First-principles data

compound	space group	theory	remark	result	experimental value
Ba8Mn8O21	Pm, #6	HSE	-	computed min. direct gap 2.54 eV	-
CuSbTe	C2/m, #12	HSE	-	computed min. direct gap 0.46 eV; computed Eg (with SOC) 0.00 eV	-
cobalt gallate	P4122, #91	HSE	-	computed min. direct gap 2.87 eV	-
Ga4SbAs3	P-43m	HSE	-	computed min. direct gap 0.83 eV; computed Eg (with SOC) 0.67 eV	GaAs0.75Sb0.25 (alloy, F-43m): band gap 1.08 eV (film, 300 K, photoemission)
GaAlS3	Pnma, #62	HSE	-	computed min. direct gap 3.83 eV; computed Eg (with SOC) 3.81 eV; mass per unit volume 3.05 g/cm^3; decomposition energy (negative if stable) -16 meV/atom	-
NaNdFeWO6	P21	HSE	4f levels left out	computed min. direct gap 2.44 eV	-
half-Heusler lithium zinc nitride	-	HSE	-	computed min. direct gap 1.90 eV	band gap 1.91 eV (at an unstated temperature)
In2Ti2O7	C2/m	HSE	-	computed min. direct gap 4.93 eV; computed Eg (with SOC) 4.90 eV	-
CuCdAlS3	Cm, #8	HSE	-	computed min. direct gap 1.93 eV	-
ceria (CeO2)	Fm-3m, #225	HSE	-	computed min. direct gap 3.67 eV; computed Eg (with SOC) 3.46 eV	smallest direct gap 3.27 eV (cubic fluorite, powder, UV-vis absorption), band gap 3.2 eV (bulk)
SrGeO2(OH)2	Cc, #9	HSE	-	computed min. direct gap 5.84 eV; computed Eg (with SOC) 5.79 eV; mass per unit volume 4.01 g/cm^3; decomposition energy (negative if stable) -5 meV/atom	-
tetragonal perovskite lead titanate	-	B3LYP	-	computed min. direct gap 4.40 eV; mass per unit volume 6.97 g/cm^3	density 7.96 g/cm³
Cs2NbF6	P-3m1, #164	HSE	-	computed min. direct gap 2.42 eV; computed Eg (with SOC) 2.36 eV	-
Ga2SnI8	C2/m, #12	HSE	-	computed min. direct gap 2.81 eV	-
AgCu2SbSe4	I-42m, #121	HSE	-	computed min. direct gap 0.45 eV; computed Eg (with SOC) 0.39 eV; mass per unit volume 5.71 g/cm^3; decomposition energy (negative if stable) -2 meV/atom	-
alpha-aluminum fluoride	-	HSE	-	computed min. direct gap 10.71 eV	band gap 11.0 eV (approximate value)